Q: What does r²SCAN+rVV10 give for Sn2Hf5 (Cmcm, No. 63)?
A: The density is 12.10 g/cm³, the energy above competing phases is 42 meV/atom, the cohesive energy is 6.08 eV/atom and the states at Fermi level is 0.54 per eV per atom.

Q: What does r²SCAN+U give for SrLaMnSbO6 (Pc)?
A: The calculated least direct gap is 2.57 eV.

Q: What does r²SCAN give for Ga2Sr3O6 (Cmce, No. 64)?
A: The electronic permittivity is 3.39, the lowest optical vibration at Γ is -148 cm⁻¹ and the highest vibration at Γ, with the longitudinal shift is 804 cm⁻¹.

Task: estimate the HSE06 result for Zn2PtO4 (Imma).
Answer: calculated least direct gap 2.75 eV

Q: What does HSE06 give for V2Ca2O7 (P-1, No. 2)?
A: The calculated least direct gap is 4.59 eV.
When V2Ca2O7 (P-1) is measured, the band gap is 2.67 eV (powder, UV-visible absorption edge).

Q: What does r²SCAN+U give for V3Ti2Li3O10 (P1, No. 1)?
A: The density is 3.91 g/cm³ and the energy above competing phases is 45 meV/atom.

Task: estimate the r²SCAN result for TaCaB4 (Pbam, No. 55).
Answer: width of the hyperbolic range of photon energy 0.00 eV, chroma C* 2, lightness L* 70, redness a* -2, yellowness b* 0.0 and least plasma energy over polarisations 2.18 eV

Q: What does HSE06 give for HfK2Te3 (C2/m, No. 12)?
A: The lattice thermal conductivity in its best direction at 300 K by the Boltzmann equation in HSE06 is 0.84 W/(m K) and the rise in the lattice thermal conductivity in HSE06 at 300 K with one isotope of each element is 0.36 %.

Q: What does r²SCAN give for NiWO4 (P21/c)?
A: The bulk modulus is 190 GPa.
When NiWO4 (monoclinic wolframite, P2/c) is measured, the bulk modulus is 137 GPa (powder, high-pressure synchrotron XRD).

Q: What does r²SCAN+rVV10 give for Bi3SbSe6(1 0 -2) (P21/m, No. 11)?
A: The ionization energy is 5.38 eV.

Task: estimate the r²SCAN result for Cd6Nd(1 1 2) (P4/mmm, No. 123).
Answer: work function 3.62 eV

Task: estimate the r²SCAN+rVV10 result for the (100) surface of Hf3Si2 (P4/mbm).
Answer: work function 3.83 eV

Q: What does r²SCAN give for the (20-21) surface of Ba6PtAg (P-31c)?
A: The surface energy is 0.38 J/m².

Q: What does DD-RSH-CAM with spin-orbit coupling give for CdAg2SiTeS3 (Cm, No. 8)?
A: The calculated band gap is 1.83 eV.

Task: estimate the r²SCAN result for Al8Se (I4/mmm, No. 139).
Answer: magnetic moment 0.00 μB per atom

Task: estimate the r²SCAN result for Al2Ti(0 0 1) (I41/amd, No. 141).
Answer: surface energy 1.72 J/m²

Q: What does HSE06+D3 give for LiCd2InTe4 (I-42m)?
A: The calculated band gap is 2.14 eV.

Task: estimate the r²SCAN result for CuRh2Y3 (P4/mmm, No. 123).
Answer: formation energy -0.66 eV per atom

Task: estimate the r²SCAN+U result for SrV2P2O8F2 (P1, No. 1) (remark: without scattering by spins).
Answer: lattice thermal conductivity along a at 300 K by the Boltzmann equation in r2SCAN+U 3.40 W/(m K), lattice thermal conductivity along b at 300 K by the Boltzmann equation in r2SCAN+U 2.75 W/(m K), lattice thermal conductivity along c at 300 K by the Boltzmann equation in r2SCAN+U 2.80 W/(m K), lattice thermal conductivity in its best direction at 300 K by the Boltzmann equation in r2SCAN+U 3.45 W/(m K) and mean lattice thermal conductivity with one isotope of each element at 300 K by the Boltzmann equation in r2SCAN+U 2.92 W/(m K)

Q: What does r²SCAN+D4 give for SiSb (C2/m, No. 12)?
A: The shear modulus is 19 GPa and the Young's modulus is 46 GPa.

Q: What does r²SCANh give for InBr2 (Pnna, No. 52)?
A: The calculated band gap is 3.23 eV.

Q: What does Boltzmann equation in r²SCAN give for CuIn5Se4S4 (C2) (temperature: 300)?
A: The mean lattice thermal conductivity at 300 K by the Boltzmann equation in r2SCAN is 4.01 W/(m K), the lattice thermal conductivity in its worst direction at 300 K by the Boltzmann equation in r2SCAN is 3.59 W/(m K), the ratio of the best direction's lattice thermal conductivity to the worst's at 300 K by the Boltzmann equation in r2SCAN is 1.30, the mean width of the phonons, as a share of their frequency, at 300 K by the Boltzmann equation in r2SCAN is 1.34 % and the share of the lattice thermal conductivity that is tunnelling between modes at 300 K by the Boltzmann equation in r2SCAN is 2.12 %.

Q: What does r²SCANh give for Sn3Ca2O8 (C2/m, No. 12)?
A: The calculated least direct gap is 4.48 eV, the density is 5.24 g/cm³ and the energy above competing phases is 20 meV/atom.

Q: What does r²SCAN give for IrYO4 (P21/c, No. 14)?
A: The volume is 12.1 Å³ per atom.

Q: What does r²SCAN give for perovskite ScPrO3?
A: The electronic permittivity by r2SCAN is 4.57.

Task: estimate the r²SCAN result for Hf4CN3 (R-3m, No. 166).
Answer: density 13.48 g/cm³, energy above competing phases 23 meV/atom, cohesive energy 7.65 eV/atom and states at Fermi level 0.26 per eV per atom

Q: What does Meep, on r²SCAN+U with the gap of HSE06 give for V3AlO6 (C2, No. 5)?
A: The wire-grid extinction ratio at 193 nm is 11.9 dB and the wire-grid transmittance at 193 nm is 51 %.

Task: estimate the r²SCAN result for Zn5Ni6Y3(0 1 1) (Immm, No. 71) (spin polarization neglected).
Answer: work function 3.87 eV

Q: What does r²SCAN give for ZrHfN (P3m1, No. 156)?
A: The calculated band gap is 0.00 eV.

Task: estimate the HSE06 result for BiGaTeO6 (P312).
Answer: calculated least direct gap 3.83 eV, density 7.24 g/cm³ and energy above competing phases -34 meV/atom
When it is measured, the band gap is 3.49 eV (298 K, UV-vis diffuse reflectance).

Q: What does r²SCAN+rVV10 give for ScBi2S4Br(0 0 1) (Pnma, No. 62) (remark: perhaps lowered by a distortion)?
A: The surface energy is 0.19 J/m².

Task: estimate the r²SCAN result for B2 AlCo(1 1 0) (Pm-3m, No. 221).
Answer: work function 4.99 eV